DFT results

GLLB-SC run on t-zirconium(IV) oxide, (100) facet, 9.0 Å film finished: calculated smallest direct gap = 5.928 eV; vs expt.: ZrO2 (tetragonal, P42/nmc): smallest direct gap 5.87 eV (film, nanostructure, 5 nm layers in Al2O3 nanolaminate, Al2O3 absorption subtracted, optical transmission and reflection)
DFT-PBEsol run on gallium sesquiselenide, thin (010)-oriented layer, about 12 Å thick finished: calculated smallest direct gap = 1.369 eV
PBE0@PBE run on hexagonal trilithium antimonide, (0001) facet, 16.7 Å film finished: calculated smallest direct gap = 2.708 eV; vs expt.: Li3Sb (Fm-3m): smallest direct gap 3.1 eV (film, optical)
HSE06@PBE run on wurtzite GaAs [P63mc], (10-10) surface, 13.7 Å film finished: calculated smallest direct gap = 1.617 eV; vs expt.: bulk GaAs (zincblende, F-43m): band gap 1.43 eV
PBE0@PBE run on zinc-blende InP [F-43m], (110) surface, 12.6 Å film finished: calculated smallest direct gap = 2.214 eV; vs expt.: bulk InP (sphalerite, F-43m): band gap 1.35 eV (at Γ)
PBE+D3(BJ) run on ZrSnS4 [P2/m], sheet, 3 layers finished: calculated smallest direct gap = 0.905 eV
optB88-vdW run on wurtzite cadmium(II) telluride, (11-20) facet, 11.5 Å film finished: calculated smallest direct gap = 1.390 eV; vs expt.: CdTe (P63mc): band gap 1.47 eV (film, UV-Vis absorption)
DFT (LDA) run on Sb2S3 [C2/m], sheet, 2 layers finished: calculated smallest direct gap = 0.947 eV; vs expt.: bulk Sb2S3 (Pnma): smallest direct gap 1.72 eV (single crystal, direct, optical absorption)